In the lab, CsSbSe2 (P21/c) shows a volume of 35.65 Å³/atom (diffraction).
Task: estimate the PET-MAD-S 1.6 (machine-learned potential) result for monoclinic CsSbSe2 (P2/c).
Answer: volume 40.0 Å³ per atom

Q: What does CHGNet 0.3.0 (machine-learned potential) give for CaAu5 (F-43m) (-1% biaxial strain in the (111) plane)?
A: The volume is 20.3 Å³ per atom.

Q: What does r2SCAN meta-GGA give for monoclinic CuH2NaSe2 (C2) (remark: doubtful: it relaxed to a cell whose proportions differ from the given one's by over 8%)?
A: The volume is 21.5 Å³ per atom.

When FeTe (P63/mmc) is measured, the volume is 17.67 Å³/atom (diffraction).
Task: estimate the DFT (PBEsol) result for hexagonal iron telluride (P6_3/mmc).
Answer: volume 17.3 Å³ per atom

As measured, CuBr (F-43m) has a volume of 23.09 Å³/atom (diffraction).
Task: estimate the PET-OMat-S+D3(BJ) (machine-learned potential) result for copper(I) bromide-IV.
Answer: volume 20.5 Å³ per atom

Task: estimate the MACE-MPA-0 (machine-learned potential) result for monoclinic Hf2N6VZr3 (C2).
Answer: volume 11.6 Å³ per atom

Q: What does DFT-LDA give for monoclinic ordered PtS0.5Se1.5 (P2/m)?
A: The volume is 19.2 Å³ per atom.

Q: What does MEAM (force field) give for L10 CuNi (uniaxial strain ∥ [110]: -0.5%)?
A: The volume is 11.3 Å³ per atom.

Q: What does MACE-MPA-0 (machine-learned potential) give for tetragonal CoF6K2Ni (P4/mmm) (biaxial ε∥ = -0.5%, (001) plane)?
A: The volume is 13.8 Å³ per atom.

Task: estimate the rev-vdW-DF2 result for NbMoS2Se2 (Cm).
Answer: volume 20.0 Å³ per atom

Task: estimate the rigid-ion Morse (force field) result for monoclinic ordered Sn0.5Si0.5O2 (P2_1/c) (uniaxial strain ∥ [100]: -1%).
Answer: volume 10.0 Å³ per atom

Task: estimate the DFT (PBE) result for trigonal ordered Mg0.5Zn0.5O (P3m1) (biaxial ε∥ = -0.8%, (0001) plane).
Answer: volume 12.2 Å³ per atom